[PET-OMAD-S (machine-learned potential)] Hf2ZrTiO8 (space group C222), +3.6% biaxial strain in the (001) plane: energy relative to the unstrained cell = 19.00 meV/atom, mean in-plane stress, positive in tension = 6.409 GPa
[DFT (PBE)] corundum-type In2O3 (space group R-3c): mean electron effective mass = 0.15 electron masses [measured: In2O3 (Ia-3): electron mass = 0.3 m_e (crystalline)]
[PBEsol+U] HfTi3O8 (space group P2/m): calculated smallest direct gap = 2.285 eV
[GLLB-SC] BaTiO3 (space group Pm-3m), in the unit cell of BaZrO3 (remark: doubtful): hole mass (harmonic mean over directions) = 1.588 m_e
[r2SCAN meta-GGA] Ba3Al2Sn2 (space group Immm), +2.4% biaxial strain in the (001) plane: longest distance from Al to its first shell of neighbours = 2.802 Å, strain normal to the (001) plane = -1.346 %
[MACE-MPA-0+D3(BJ) (machine-learned potential)] AlNbC2 (space group P63mc): shear modulus (Hill average) = 43.42 GPa, Young's modulus (Hill average) = 117.7 GPa, elastic constant C11 = 199.8 GPa, elastic constant C12 = 112.6 GPa, elastic constant C13 = 101.0 GPa, elastic constant C33 = 192.4 GPa
[DFT (PBEsol)] orthorhombic PtSi (space group Pnma), +3% biaxial strain in the (100) plane: density of states within about 0.2 eV of the Fermi level = 0.261 states/eV per atom, energy relative to the unstrained cell = 24.67 meV/atom, mean in-plane stress, positive in tension = 8.745 GPa
[GFN1-xTB (tight binding)] TaMo3Se8 (space group Imm2) (remark: without LO-TO splitting): highest zone-center phonon frequency = 289 cm⁻¹
[PET-OMat-S (machine-learned potential)] ScNb2AsS4 (space group P-3m1): lowest optical phonon at the zone centre (negative if imaginary) = -71.90 cm⁻¹
[HSE06@PBE] beta-Li3PO4, ε_[001] = +1.6%, uniaxial: calculated band gap = 7.64 eV [measured: unstrained Li3PO4 (Pnma): optical gap = 8.37 eV (single crystal, 78 K, optical absorption edge at K = 100 cm-1)]
[optB88-vdW] ZB InP, ε_[110] = -0.75%, uniaxial: energy relative to the unstrained cell = 0.376 meV/atom, uniaxial stress, positive in tension = -0.606 GPa
[DFT (PBE)] Fe3Li3Se4 (space group Cm) (remark: not the ground state; doubtful: it includes the strain energy of another functional's geometry): formation energy = -0.48 eV per atom